Computed values

compound, space group, case, method, bulk modulus [GPa], measured
Mg2AuAlTe4, #121, cell parameters taken from Mg2AgAlTe4, DFT-PBEsol, 44, -
Zr15Ru, Pm-3m, -, PET-OMat-S (machine-learned potential), 84, -
NpSe, #225, -, PET-OMat-S (machine-learned potential), 70, bulk modulus 60 GPa
YAgCuSn, #216, -, MACE-MPA-0 (machine-learned potential), 79, -
Cs2AgAuTe2, P-6m2, -, DFT-PBEsol, 29, -
MgCdB4, #69, -, PET-MAD-S 1.6 (machine-learned potential), 149, -
Fe10CoPt, P-1, -, PET-OMat-S (machine-learned potential), 157, -
AsCu3, #221, -, DFT-PBEsol, 142, -
SrCaS4, C2/m, -, DFT-r2SCAN, 46, -
TiNi3, Pmmn, -, MEAM (force field), 145, -
RbAgPtF6, P312, -, DFT-PBEsol, 24, -
KH2PO3Te, #8, -, MACE-MPA-0 (machine-learned potential), 20, -